Relaxed structures from a DFT study of Pt on Hf's site in HfSiO4 (I41/amd)

They can include metastable forms and reference structures, such as a clean host or a free molecule. Learned potentials proposed many of the starting structures, and made any amorphous part.

A periodic cell (Hf15O64PtSi16, charge -2), relaxed in HSE06:
96
Lattice="6.5812 -6.5812 5.9708 6.5812 6.5812 5.9708 -6.5812 -6.5812 5.9708" pbc="T T T"
O 1.223 -1.65 2.676
O -1.222 -1.649 2.675
Si 0 -1.649 3.739
Hf 3.301 1.651 3.738
O 3.345 -2.86 4.168
O 3.344 -0.439 4.167
O 0 -2.872 4.803
O 0 -0.426 4.803
Hf 0 -4.955 5.23
Si 3.351 -1.649 5.268
O -4.502 -4.934 5.637
O -2.08 -4.935 5.643
O 2.08 -4.932 5.643
O 4.501 -4.937 5.636
O 2.08 1.636 5.643
O 4.502 1.636 5.636
O 2.083 -1.649 6.288
O 4.5 -1.648 6.432
Si -3.297 -4.933 6.725
Si 3.298 -4.933 6.724
Hf -0.001 -1.648 6.714
Pt 6.581 -1.649 6.723
Si 3.298 1.635 6.724
Hf 6.583 4.932 6.735
O 6.58 -3.731 7.017
O 6.582 0.432 7.018
O -0.001 -3.717 7.103
O 0.001 -6.133 7.152
O 6.582 -6.149 7.162
O 6.581 2.85 7.162
O -3.297 -6.151 7.806
O 3.296 -6.15 7.806
O -3.294 -3.728 7.813
O 3.297 -3.729 7.813
O 3.295 0.431 7.813
O 3.298 2.852 7.806
Hf -3.275 -8.231 8.218
Hf 3.275 -8.231 8.22
Si 0 -4.908 8.212
Si 6.582 -4.88 8.181
Si 6.582 1.582 8.181
Hf 3.322 -1.649 8.257
O -1.222 -8.23 8.549
O 1.222 -8.232 8.55
O -1.206 -1.648 8.616
O 1.206 -1.65 8.615
O 7.957 -1.652 8.97
O 5.204 -1.647 8.973
O 5.371 -4.887 9.282
O 7.792 -4.885 9.283
O -1.234 -4.842 9.259
O 1.234 -4.841 9.258
O 5.371 1.588 9.282
O 7.792 1.589 9.282
Si 0 -8.23 9.651
Hf 3.281 -4.929 9.712
Si 0 -1.649 9.71
Hf 3.281 1.632 9.711
Hf 9.882 1.632 9.708
Si 6.581 -1.649 9.769
O 3.238 -9.441 10.138
O 3.237 -7.019 10.137
O 3.193 -2.884 10.161
O 9.97 -2.883 10.161
O 3.192 -0.414 10.161
O 9.967 -0.415 10.161
O -0.002 -9.607 10.449
O 0.001 -6.853 10.448
O -0.001 -2.855 10.804
O 0.001 -0.443 10.805
O 6.581 -2.871 10.871
O 6.584 -0.427 10.871
Hf 0.001 -11.489 11.164
Si 3.231 -8.23 11.238
Hf 0.001 -4.972 11.165
Hf 6.58 -4.924 11.201
Si 3.26 -1.649 11.207
Si 9.903 -1.649 11.208
O 2.079 -4.944 11.607
O 4.501 -4.947 11.614
O 4.499 -8.23 12.258
O 8.679 -1.65 12.269
O 2.069 -1.649 12.318
O 4.485 -1.647 12.267
O 11.094 -1.648 12.317
O 2.08 -8.23 12.401
Si 3.284 -4.947 12.695
Hf 6.581 -1.649 12.696
O 6.583 -6.162 13.073
O 6.581 -3.746 13.123
O 3.285 -6.151 13.784
O 3.285 -3.729 13.776
Hf 3.258 -8.23 14.225
Si 6.581 -4.971 14.183
O 5.347 -5.039 15.23
O 7.816 -5.036 15.229

A periodic cell (Hf15O64PtSi16, charge -3, atomic moments summing to 1 μB), relaxed in HSE06:
96
Lattice="6.5812 -6.5812 5.9708 6.5812 6.5812 5.9708 -6.5812 -6.5812 5.9708" pbc="T T T"
O -1.232 -1.641 2.676
O 1.232 -1.641 2.675
Si 0 -1.64 3.726
Hf 3.3 1.661 3.725
O 3.312 -2.855 4.136
O 3.31 -0.428 4.137
O 0.001 -2.866 4.786
O 0 -0.413 4.784
Hf 0 -4.939 5.225
Si 3.277 -1.642 5.232
O -4.496 -4.935 5.618
O -2.08 -4.925 5.639
O 2.08 -4.925 5.639
O 4.496 -4.936 5.617
O 2.079 1.639 5.639
O 4.495 1.655 5.617
O 2.007 -1.641 6.242
O 4.389 -1.644 6.386
Pt 6.582 -1.654 6.631
Si -3.3 -4.926 6.712
Si 3.3 -4.926 6.712
Hf 0.001 -1.64 6.711
Si 3.3 1.642 6.712
Hf 6.582 4.939 6.712
O 6.581 -3.861 7.03
O 6.581 0.579 7.033
O 0 -6.128 7.141
O 0 -3.717 7.091
O 6.581 -6.237 7.197
O 6.581 2.958 7.201
O -3.299 -6.145 7.786
O 3.3 -6.145 7.786
O -3.298 -3.727 7.801
O 3.299 -3.727 7.802
O 3.304 0.442 7.801
O 3.296 2.86 7.787
Hf -3.28 -8.223 8.203
Hf 3.279 -8.223 8.203
Si 6.582 -4.957 8.193
Si 0 -4.906 8.206
Hf 3.342 -1.642 8.212
Si 6.582 1.676 8.193
O -1.224 -8.216 8.554
O 1.225 -8.217 8.555
O -1.212 -1.643 8.61
O 1.213 -1.643 8.609
O 5.199 -1.646 8.951
O 7.965 -1.644 8.953
O -1.243 -4.828 9.235
O 1.244 -4.828 9.235
O 5.37 -4.918 9.292
O 7.793 -4.918 9.292
O 5.37 1.639 9.293
O 7.792 1.638 9.293
Si 0 -8.226 9.668
Hf 3.281 -4.921 9.697
Si 0.001 -1.644 9.695
Si 6.581 -1.642 9.734
Hf 3.28 1.637 9.696
Hf 9.883 1.637 9.695
O 3.271 -9.436 10.106
O 3.273 -7.01 10.107
O 3.203 -2.88 10.151
O 9.96 -2.879 10.15
O 3.207 -0.405 10.151
O 9.957 -0.405 10.151
O -0.002 -9.655 10.371
O 0 -6.809 10.399
O 0 -2.855 10.784
O 6.582 -2.862 10.849
O 0 -0.434 10.786
O 6.581 -0.419 10.844
Hf 0.001 -11.481 11.181
Si 3.305 -8.223 11.203
Hf 0.001 -4.976 11.182
Hf 6.581 -4.922 11.197
Si 3.27 -1.642 11.189
Si 9.893 -1.642 11.189
O 2.086 -4.927 11.588
O 4.502 -4.943 11.611
O 4.577 -8.223 12.211
O 2.079 -1.641 12.298
O 4.491 -1.643 12.254
O 8.672 -1.643 12.254
O 11.084 -1.642 12.299
O 2.193 -8.225 12.357
Si 3.281 -4.94 12.683
Hf 6.581 -1.641 12.689
O 6.582 -6.146 13.062
O 6.581 -3.733 13.118
O 3.278 -6.139 13.772
O 3.285 -3.721 13.757
Hf 3.24 -8.223 14.182
Si 6.581 -4.96 14.179
O 5.337 -5.051 15.207
O 7.826 -5.049 15.207

A periodic cell (Hf15O64PtSi16, charge -4), relaxed in HSE06 with forces of up to 0.11 eV/Å left:
96
Lattice="6.5812 -6.5812 5.9708 6.5812 6.5812 5.9708 -6.5812 -6.5812 5.9708" pbc="T T T"
O -1.248 -1.642 2.71
O 1.209 -1.601 2.665
Si -0.004 -1.634 3.744
Hf 3.283 1.685 3.724
O 3.275 -2.824 4.139
O 3.247 -0.401 4.115
O 0.025 -2.869 4.795
O 0.025 -0.428 4.824
Hf 0.016 -4.945 5.239
Si 3.244 -1.601 5.224
O -4.412 -5.052 5.526
O 2.102 -4.939 5.64
O 2.064 1.672 5.648
O 4.481 1.66 5.627
O -2.041 -4.911 5.663
O 4.537 -4.835 5.664
O 1.989 -1.635 6.26
O 4.369 -1.516 6.336
Si -3.295 -4.924 6.698
Si 3.312 -4.917 6.725
Hf -0.008 -1.647 6.724
Si 3.284 1.662 6.715
Hf 6.561 4.977 6.735
O 7.169 -3.982 6.885
O 0.019 -3.723 7.124
O 6.592 0.568 7.09
O 6.452 -6.182 7.207
O 0.015 -6.133 7.168
O 6.582 2.985 7.23
Pt 6.007 -2.652 7.698
O -3.317 -6.134 7.781
O 3.309 -6.147 7.785
O -3.297 -3.72 7.79
O 3.187 -3.733 7.821
O 3.244 0.469 7.809
O 3.297 2.876 7.795
Hf -3.295 -8.201 8.207
Hf 3.273 -8.218 8.222
Si 0.001 -4.914 8.238
Si 6.564 -4.847 8.208
Hf 3.324 -1.625 8.178
Si 6.594 1.691 8.211
O -1.234 -8.214 8.581
O 1.207 -8.232 8.58
O -1.213 -1.652 8.605
O 1.211 -1.657 8.627
O 5.205 -1.273 8.924
O 8.073 -1.378 9.052
O -1.256 -4.877 9.249
O 1.23 -4.888 9.285
O 7.779 -4.938 9.329
O 5.383 1.665 9.317
O 7.807 1.664 9.317
O 5.355 -5.069 9.365
Si -0.014 -8.234 9.704
Hf 3.286 -4.932 9.717
Si -0.011 -1.677 9.707
Si 6.634 -1.621 9.714
Hf 3.308 1.635 9.69
Hf 9.889 1.658 9.722
O 3.263 -9.439 10.12
O 3.256 -7.012 10.11
O 3.302 -2.866 10.135
O 9.937 -2.855 10.147
O 3.185 -0.414 10.127
O 10.074 -0.341 10.228
O -0.023 -9.581 10.535
O -0.012 -6.891 10.545
O -0.016 -2.878 10.797
O 6.557 -2.83 10.845
O -0.005 -0.448 10.78
O 6.577 -0.415 10.889
Hf 0.055 -11.495 11.132
Si 3.291 -8.22 11.217
Hf 6.569 -4.928 11.179
Si 3.268 -1.63 11.185
Si 9.901 -1.618 11.194
Hf -0.005 -5.048 11.257
O 2.094 -4.909 11.608
O 4.504 -4.925 11.641
O 4.6 -8.219 12.184
O 11.078 -1.671 12.323
O 2.066 -1.643 12.284
O 4.478 -1.608 12.27
O 8.671 -1.625 12.261
O 2.195 -8.187 12.364
Si 3.283 -4.916 12.706
Hf 6.576 -1.625 12.69
O 6.58 -6.144 13.08
O 6.571 -3.718 13.105
O 3.318 -6.106 13.801
O 3.275 -3.691 13.77
Hf 3.226 -8.193 14.136
Si 6.573 -4.939 14.165
O 5.342 -4.98 15.21
O 7.809 -4.987 15.209

A periodic cell (Hf15O64PtSi16, charge +1, atomic moments summing to 0.9 μB), relaxed in HSE06 with forces of up to 0.25 eV/Å left:
96
Lattice="6.5812 -6.5812 5.9708 6.5812 6.5812 5.9708 -6.5812 -6.5812 5.9708" pbc="T T T"
O -1.211 -1.643 2.649
O 1.211 -1.643 2.649
Si 0 -1.649 3.729
Hf 3.288 1.636 3.739
O 3.333 -2.86 4.144
O 3.335 -0.437 4.148
O 0 -2.857 4.817
O 0 -0.444 4.818
Hf 0 -4.92 5.243
Si 3.382 -1.65 5.232
O -4.507 -4.939 5.638
O -2.077 -4.933 5.642
O 2.078 -4.932 5.642
O 4.508 -4.939 5.637
O 2.084 1.634 5.642
O 4.515 1.649 5.641
O 2.139 -1.653 6.306
O 4.6 -1.641 6.327
Si -3.295 -4.936 6.721
Si 3.297 -4.935 6.721
Hf 0 -1.65 6.69
Si 3.3 1.639 6.723
Hf 6.582 4.966 6.732
O 0.003 -6.144 7.139
O 6.581 -6.091 7.138
O -0.001 -3.712 7.135
O 6.582 0.374 7.123
O 6.582 2.815 7.13
O 6.581 -3.65 7.157
Pt 6.581 -1.645 7.154
O -3.296 -6.149 7.806
O 3.297 -6.149 7.806
O -3.296 -3.721 7.805
O 3.299 -3.72 7.804
O 3.309 0.42 7.799
O 3.298 2.852 7.805
Hf -3.296 -8.23 8.209
Hf 3.295 -8.23 8.21
Si 0.003 -4.931 8.212
Si 6.581 -4.895 8.236
Hf 3.229 -1.647 8.205
Si 6.582 1.609 8.226
O -1.217 -8.231 8.58
O 1.218 -8.233 8.58
O -1.202 -1.642 8.611
O 1.202 -1.642 8.61
O 5.362 -1.646 8.699
O 7.8 -1.646 8.698
O -1.205 -4.931 9.304
O 1.211 -4.921 9.302
O 5.369 -4.914 9.313
O 7.794 -4.914 9.313
O 5.369 1.616 9.302
O 7.794 1.616 9.302
Si 0 -8.336 9.636
Hf 3.293 -4.944 9.71
Si 0 -1.626 9.706
Hf 3.282 1.644 9.709
Hf 9.881 1.644 9.708
Si 6.582 -1.649 9.821
O 3.249 -9.441 10.115
O 3.245 -7.017 10.118
O 3.281 -2.859 10.109
O 9.884 -2.859 10.109
O 3.29 -0.442 10.107
O 9.874 -0.443 10.107
O 0.002 -9.549 10.623
O -0.015 -6.948 10.569
O 6.582 -2.876 10.832
O -0.001 -2.841 10.791
O 0 -0.431 10.801
O 6.582 -0.422 10.831
Hf 0.001 -11.501 11.177
Si 3.199 -8.231 11.202
Hf 6.581 -4.962 11.221
Hf 0.002 -4.861 11.199
Si 3.281 -1.649 11.197
Si 9.883 -1.649 11.197
O 2.066 -4.934 11.612
O 4.497 -4.947 11.613
O 1.978 -8.22 12.294
O 4.441 -8.233 12.276
O 8.663 -1.65 12.269
O 2.068 -1.647 12.28
O 4.501 -1.65 12.269
O 11.095 -1.647 12.281
Si 3.282 -4.943 12.694
Hf 6.582 -1.649 12.719
O 6.582 -6.173 13.085
O 6.581 -3.742 13.117
O 3.272 -6.162 13.77
O 3.283 -3.729 13.776
Hf 3.352 -8.229 14.175
Si 6.582 -4.969 14.183
O 5.359 -5.002 15.248
O 7.804 -5.003 15.248

A periodic cell (Hf15O64PtSi16, charge +2), relaxed in HSE06 with forces of up to 0.12 eV/Å left:
96
Lattice="6.5812 -6.5812 5.9708 6.5812 6.5812 5.9708 -6.5812 -6.5812 5.9708" pbc="T T T"
O -1.152 -1.645 2.601
O 1.256 -1.632 2.656
Si 0.03 -1.637 3.717
Hf 3.253 1.648 3.728
O 3.322 -2.842 4.129
O 3.279 -0.417 4.145
O -0.022 -2.837 4.817
O -0.026 -0.428 4.795
Hf -0.017 -4.92 5.229
Si 3.277 -1.637 5.209
O -4.521 -4.9 5.622
O -2.087 -4.922 5.649
O 2.052 -4.886 5.615
O 4.471 -4.948 5.612
O 2.066 1.63 5.625
O 4.494 1.65 5.609
O 2.066 -1.653 6.298
O 4.461 -1.599 6.337
Si -3.314 -4.901 6.713
Si 3.265 -4.909 6.697
Hf -0.008 -1.646 6.681
Si 3.285 1.629 6.705
Hf 6.629 4.984 6.75
O 0.017 -6.142 7.12
O 6.579 -6.062 7.148
O 6.456 -3.6 7.102
Pt 6.287 -1.56 7.088
O 6.385 0.446 7.092
O 6.585 2.849 7.119
O -0.021 -3.709 7.16
O -3.297 -6.11 7.811
O 3.274 -6.126 7.765
O -3.341 -3.663 7.778
O 3.258 -3.699 7.8
O 3.3 0.413 7.793
O 3.294 2.849 7.77
Hf 3.368 -8.22 8.135
Hf -3.248 -8.203 8.236
Si -0.012 -4.95 8.216
Si 6.548 -4.822 8.208
Hf 3.192 -1.635 8.242
Si 6.536 1.645 8.22
O 7.757 -1.592 8.534
O 1.312 -8.248 8.643
O -1.216 -1.638 8.631
O 1.184 -1.635 8.608
O -1.116 -8.045 8.756
O 5.34 -1.715 8.77
O -1.208 -4.962 9.328
O 1.18 -4.995 9.334
O 5.355 -4.856 9.308
O 7.772 -4.854 9.28
O 5.347 1.644 9.314
O 7.772 1.623 9.265
Si 0.13 -8.487 9.688
Hf 3.297 -4.908 9.681
Si -0.003 -1.632 9.705
Hf 3.264 1.638 9.691
Hf 9.864 1.655 9.693
Si 6.656 -1.647 9.779
O 3.393 -9.436 10.03
O 3.45 -6.975 9.997
O 3.263 -2.843 10.136
O 9.871 -2.841 10.107
O 3.305 -0.438 10.127
O 9.841 -0.439 10.105
O -0.144 -9.775 10.486
O 6.669 -2.85 10.837
O 0.019 -2.844 10.787
O 0.024 -0.471 10.822
O 6.629 -0.421 10.806
Si 3.397 -8.187 11.026
Hf -0.033 -11.592 11.182
Hf 6.566 -4.939 11.203
Hf -0.012 -4.79 11.193
Si 3.321 -1.636 11.228
Si 9.888 -1.637 11.2
O 0.687 -7.618 11.261
O 2.046 -4.948 11.611
O 4.483 -4.928 11.605
O 1.933 -8.091 11.83
O 4.372 -8.227 12.301
O 2.109 -1.628 12.309
O 4.543 -1.642 12.316
O 8.685 -1.635 12.283
O 11.124 -1.637 12.25
Si 3.27 -4.939 12.689
Hf 6.624 -1.628 12.727
O 6.568 -6.168 13.045
O 6.545 -3.712 13.168
O 3.219 -6.182 13.738
O 3.307 -3.725 13.779
Si 6.555 -4.993 14.18
Hf 3.356 -8.203 14.251
O 5.315 -5.151 15.211
O 7.797 -5.064 15.222

A periodic cell (Hf15O64PtSi16, charge +2), relaxed in DD-RSH-CAM with forces of up to 0.23 eV/Å left:
96
Lattice="6.5812 -6.5812 5.9708 6.5812 6.5812 5.9708 -6.5812 -6.5812 5.9708" pbc="T T T"
O -1.147 -1.641 2.602
O 1.244 -1.625 2.656
Si 0.026 -1.636 3.719
Hf 3.256 1.649 3.728
O 3.313 -2.83 4.132
O 3.29 -0.43 4.148
O -0.016 -2.83 4.818
O -0.021 -0.437 4.8
Hf -0.019 -4.922 5.232
Si 3.287 -1.637 5.22
O -4.512 -4.908 5.624
O 2.059 -4.888 5.615
O 4.465 -4.939 5.607
O 2.079 1.628 5.621
O 4.489 1.649 5.607
O -2.094 -4.92 5.651
O 2.076 -1.648 6.302
O 4.463 -1.607 6.348
Si -3.313 -4.902 6.715
Si 3.267 -4.906 6.695
Hf -0.005 -1.646 6.675
Si 3.288 1.629 6.704
Hf 6.627 4.987 6.753
O 0.015 -6.134 7.13
O 6.577 -6.055 7.145
O 6.454 -3.602 7.116
Pt 6.289 -1.558 7.098
O 6.389 0.441 7.097
O 6.582 2.841 7.12
O -0.02 -3.717 7.153
O -3.297 -6.102 7.818
O 3.281 -6.115 7.762
O -3.347 -3.67 7.779
O 3.263 -3.705 7.8
O 3.302 0.421 7.792
O 3.299 2.84 7.768
Hf 3.367 -8.221 8.134
Hf -3.255 -8.205 8.232
Si -0.011 -4.944 8.219
Si 6.547 -4.825 8.209
Hf 3.185 -1.633 8.247
Si 6.536 1.639 8.218
O 7.745 -1.599 8.543
O 1.311 -8.264 8.631
O -1.207 -1.638 8.626
O 1.179 -1.637 8.61
O -1.104 -8.074 8.751
O 5.349 -1.695 8.77
O -1.198 -4.95 9.33
O 1.176 -4.97 9.334
O 5.362 -4.864 9.308
O 7.763 -4.863 9.281
O 5.358 1.643 9.316
O 7.763 1.625 9.266
Si 0.142 -8.498 9.683
Hf 3.298 -4.906 9.681
Si -0.003 -1.625 9.703
Hf 3.267 1.637 9.693
Hf 9.865 1.656 9.69
Si 6.652 -1.644 9.786
O 3.388 -9.431 10.024
O 3.434 -6.977 9.991
O 3.274 -2.836 10.136
O 9.873 -2.833 10.107
O 3.302 -0.445 10.127
O 9.853 -0.446 10.103
O -0.117 -9.781 10.481
O 0.01 -2.828 10.788
O 6.651 -2.844 10.838
O 0.013 -0.469 10.818
O 6.628 -0.428 10.815
Si 3.383 -8.185 11.017
Hf -0.032 -11.587 11.178
O 0.685 -7.641 11.245
Hf 6.565 -4.938 11.205
Hf -0.011 -4.768 11.196
Si 3.318 -1.635 11.229
Si 9.887 -1.636 11.199
O 2.051 -4.946 11.613
O 4.473 -4.934 11.606
O 1.921 -8.096 11.804
O 4.349 -8.222 12.293
O 2.111 -1.63 12.308
O 4.529 -1.637 12.322
O 8.691 -1.635 12.28
O 11.112 -1.634 12.254
Si 3.267 -4.942 12.69
Hf 6.62 -1.628 12.731
O 6.57 -6.162 13.044
O 6.556 -3.728 13.157
O 3.214 -6.18 13.739
O 3.302 -3.738 13.783
Si 6.56 -4.994 14.178
Hf 3.363 -8.205 14.258
O 5.325 -5.137 15.206
O 7.797 -5.071 15.216

A periodic cell (Hf15O64PtSi16, charge +1, atomic moments summing to 0.8 μB), relaxed in DD-RSH-CAM with forces of up to 0.12 eV/Å left:
96
Lattice="6.5812 -6.5812 5.9708 6.5812 6.5812 5.9708 -6.5812 -6.5812 5.9708" pbc="T T T"
O -1.201 -1.643 2.647
O 1.202 -1.642 2.647
Si 0 -1.649 3.73
Hf 3.289 1.637 3.742
O 3.327 -2.85 4.142
O 3.33 -0.446 4.146
O -0.001 -2.849 4.819
O 0 -0.452 4.819
Hf 0.001 -4.918 5.243
Si 3.376 -1.65 5.234
O -4.498 -4.939 5.637
O -2.085 -4.935 5.642
O 2.088 -4.933 5.641
O 4.501 -4.938 5.636
O 2.095 1.636 5.642
O 4.511 1.653 5.641
O 2.138 -1.651 6.307
O 4.58 -1.642 6.332
Si -3.294 -4.936 6.721
Si 3.298 -4.935 6.721
Hf 0 -1.651 6.686
Si 3.302 1.64 6.724
Hf 6.581 4.975 6.737
O 0.005 -6.134 7.143
O 6.583 -6.082 7.139
O -0.001 -3.721 7.132
O 6.581 0.37 7.13
O 6.582 2.804 7.128
O 6.581 -3.655 7.176
Pt 6.578 -1.652 7.182
O -3.296 -6.14 7.81
O 3.297 -6.14 7.808
O -3.293 -3.729 7.806
O 3.299 -3.728 7.805
O 3.305 0.429 7.799
O 3.3 2.845 7.807
Hf -3.298 -8.232 8.206
Hf 3.297 -8.232 8.206
Si 0.007 -4.927 8.215
Si 6.582 -4.898 8.242
Hf 3.226 -1.646 8.201
Si 6.582 1.603 8.225
O -1.208 -8.242 8.572
O 1.208 -8.246 8.573
O -1.194 -1.642 8.609
O 1.194 -1.641 8.609
O 5.37 -1.648 8.71
O 7.792 -1.647 8.706
O -1.191 -4.933 9.31
O 1.204 -4.909 9.306
O 5.378 -4.921 9.32
O 7.787 -4.92 9.319
O 5.378 1.618 9.303
O 7.786 1.619 9.303
Si -0.002 -8.371 9.622
Hf 3.292 -4.943 9.71
Si 0 -1.621 9.704
Hf 3.285 1.643 9.707
Hf 9.88 1.644 9.708
Si 6.583 -1.649 9.83
O 3.255 -9.432 10.114
O 3.249 -7.027 10.114
O 3.28 -2.851 10.109
O 9.885 -2.851 10.108
O 3.288 -0.45 10.105
O 9.878 -0.45 10.105
O -0.05 -6.957 10.542
O 0.006 -9.554 10.627
O 6.582 -2.867 10.839
O -0.001 -2.826 10.792
O 0.001 -0.437 10.802
O 6.583 -0.429 10.837
Hf 0.002 -11.501 11.176
Si 3.204 -8.23 11.202
Hf 6.581 -4.964 11.224
Hf 0.002 -4.835 11.201
Si 3.281 -1.648 11.197
Si 9.884 -1.648 11.196
O 2.07 -4.936 11.613
O 4.487 -4.945 11.612
O 1.991 -8.213 12.291
O 4.438 -8.232 12.278
O 2.074 -1.646 12.28
O 4.492 -1.647 12.27
O 8.673 -1.648 12.269
O 11.091 -1.645 12.28
Si 3.28 -4.943 12.694
Hf 6.584 -1.647 12.713
O 6.581 -6.165 13.082
O 6.582 -3.752 13.118
O 3.277 -6.153 13.771
O 3.283 -3.737 13.777
Hf 3.355 -8.226 14.173
Si 6.582 -4.972 14.183
O 5.367 -5.001 15.248
O 7.798 -5.004 15.247

A periodic cell (Hf15O64PtSi16), relaxed in DD-RSH-CAM with forces of up to 0.19 eV/Å left:
96
Lattice="6.5812 -6.5812 5.9708 6.5812 6.5812 5.9708 -6.5812 -6.5812 5.9708" pbc="T T T"
O -1.206 -1.65 2.642
O 1.206 -1.649 2.642
Si 0 -1.649 3.717
Hf 3.297 1.641 3.735
O 3.323 -2.853 4.145
O 3.324 -0.445 4.145
O -0.001 -2.847 4.81
O 0 -0.451 4.81
Hf 0.001 -4.92 5.246
Si 3.369 -1.649 5.233
O -4.498 -4.938 5.629
O -2.088 -4.934 5.644
O 2.089 -4.935 5.644
O 4.498 -4.937 5.629
O 2.089 1.636 5.644
O 4.498 1.639 5.629
O 2.127 -1.648 6.302
O 4.551 -1.649 6.348
Si -3.3 -4.936 6.72
Si 3.301 -4.936 6.719
Hf 0.001 -1.648 6.686
Si 3.3 1.638 6.72
Hf 6.582 4.933 6.708
O -0.001 -6.123 7.144
O 6.581 -6.09 7.133
O 0.001 -3.715 7.109
O 6.581 2.793 7.133
O 6.582 -3.663 7.167
Pt 6.582 -1.65 7.193
O 6.582 0.365 7.166
O -3.298 -6.14 7.805
O 3.298 -6.139 7.806
O -3.303 -3.727 7.799
O 3.304 -3.727 7.798
O 3.304 0.429 7.799
O 3.3 2.842 7.806
Hf -3.279 -8.231 8.212
Hf 3.279 -8.23 8.211
Si 0 -4.91 8.211
Si 6.582 -4.91 8.234
Hf 3.226 -1.649 8.198
Si 6.582 1.612 8.233
O -1.204 -8.231 8.59
O 1.205 -8.23 8.59
O -1.193 -1.65 8.607
O 1.194 -1.649 8.607
O 5.366 -1.649 8.718
O 7.797 -1.648 8.719
O -1.22 -4.867 9.269
O 1.22 -4.867 9.268
O 5.376 -4.922 9.315
O 7.786 -4.921 9.315
O 5.376 1.624 9.314
O 7.786 1.625 9.314
Si 0 -8.231 9.709
Hf 3.283 -4.94 9.707
Si 0 -1.649 9.713
Hf 3.282 1.643 9.707
Hf 9.88 1.644 9.706
Si 6.581 -1.649 9.838
O 3.258 -9.434 10.117
O 3.259 -7.026 10.117
O 3.291 -2.849 10.109
O 9.873 -2.848 10.109
O 3.292 -0.449 10.108
O 9.873 -0.449 10.109
O 0.001 -9.553 10.588
O -0.001 -6.91 10.588
O -0.001 -2.851 10.795
O 6.58 -2.868 10.844
O 0 -0.448 10.794
O 6.581 -0.429 10.843
Hf 0.001 -11.469 11.159
Si 3.212 -8.23 11.204
Hf 0.001 -4.993 11.159
Hf 6.581 -4.959 11.217
Si 3.286 -1.649 11.199
Si 9.877 -1.649 11.199
O 2.083 -4.943 11.6
O 4.492 -4.945 11.615
O 2.029 -8.231 12.319
O 4.454 -8.23 12.273
O 2.082 -1.649 12.279
O 4.495 -1.648 12.275
O 8.668 -1.649 12.275
O 11.081 -1.648 12.28
Si 3.281 -4.944 12.691
Hf 6.582 -1.65 12.763
O 6.581 -6.164 13.079
O 6.582 -3.756 13.114
O 3.276 -6.153 13.77
O 3.282 -3.74 13.776
Hf 3.355 -8.23 14.169
Si 6.581 -4.969 14.182
O 5.362 -5.013 15.239
O 7.801 -5.014 15.238

A periodic cell (Hf15O64PtSi16, charge -1, atomic moments summing to 1 μB), relaxed in DD-RSH-CAM with forces of up to 0.14 eV/Å left:
96
Lattice="6.5812 -6.5812 5.9708 6.5812 6.5812 5.9708 -6.5812 -6.5812 5.9708" pbc="T T T"
O -1.189 -1.648 2.642
O 1.221 -1.648 2.648
Si 0.017 -1.649 3.724
Hf 3.296 1.65 3.734
O 3.315 -2.852 4.145
O 3.315 -0.445 4.145
O 0.026 -2.859 4.798
O 0.026 -0.439 4.797
Hf 0.002 -4.929 5.243
Si 3.332 -1.649 5.234
O -4.499 -4.92 5.642
O -2.086 -4.938 5.649
O 2.086 -4.929 5.644
O 4.488 -4.937 5.626
O 2.085 1.631 5.644
O 4.488 1.64 5.626
O 2.102 -1.649 6.298
O 4.489 -1.648 6.362
Si -3.296 -4.936 6.724
Si 3.296 -4.93 6.721
Hf 0.023 -1.649 6.709
Si 3.296 1.632 6.721
Hf 6.586 4.931 6.717
O 6.582 -6.107 7.141
O 0.013 -3.724 7.116
O 6.505 -3.687 7.131
Pt 6.43 -1.647 7.123
O 6.504 0.391 7.131
O 6.582 2.81 7.141
O 0.001 -6.126 7.151
O -3.299 -6.144 7.803
O 3.301 -6.137 7.8
O -3.28 -3.74 7.813
O 3.295 -3.73 7.811
O 3.294 0.433 7.811
O 3.3 2.84 7.799
Hf -3.271 -8.231 8.213
Hf 3.294 -8.231 8.213
Si 0.002 -4.915 8.218
Si 6.566 -4.902 8.217
Hf 3.252 -1.648 8.236
Si 6.565 1.606 8.217
O -1.197 -8.231 8.588
O 1.223 -8.229 8.591
O -1.202 -1.649 8.621
O 1.195 -1.648 8.627
O 7.766 -1.647 8.693
O 5.223 -1.649 8.934
O -1.216 -4.872 9.277
O 1.22 -4.878 9.277
O 5.375 -4.916 9.317
O 7.781 -4.905 9.294
O 5.374 1.619 9.317
O 7.78 1.609 9.294
Si 0.013 -8.231 9.7
Hf 3.282 -4.942 9.716
Si -0.011 -1.649 9.721
Hf 3.283 1.643 9.714
Hf 9.876 1.634 9.703
Si 6.57 -1.648 9.819
O 3.314 -9.433 10.104
O 3.315 -7.028 10.104
O 3.224 -2.869 10.147
O 9.865 -2.856 10.118
O 3.226 -0.43 10.147
O 9.867 -0.442 10.118
O 0.007 -9.549 10.582
O 0.004 -6.912 10.582
O -0.002 -2.852 10.803
O -0.002 -0.446 10.804
O 6.619 -2.865 10.863
O 6.619 -0.432 10.863
Hf -0.004 -11.459 11.178
Si 3.333 -8.231 11.202
Hf -0.005 -5.001 11.18
Hf 6.584 -4.95 11.215
Si 3.272 -1.649 11.207
Si 9.875 -1.649 11.194
O 2.081 -4.962 11.613
O 4.495 -4.94 11.62
O 4.59 -8.232 12.238
O 2.22 -8.23 12.339
O 2.083 -1.649 12.303
O 4.492 -1.648 12.272
O 8.681 -1.648 12.287
O 11.081 -1.648 12.278
Si 3.284 -4.944 12.694
Hf 6.593 -1.649 12.746
O 6.592 -6.155 13.087
O 6.583 -3.752 13.122
O 3.302 -6.139 13.783
O 3.284 -3.735 13.773
Hf 3.307 -8.23 14.136
Si 6.584 -4.964 14.189
O 5.365 -5.007 15.247
O 7.802 -5.002 15.247
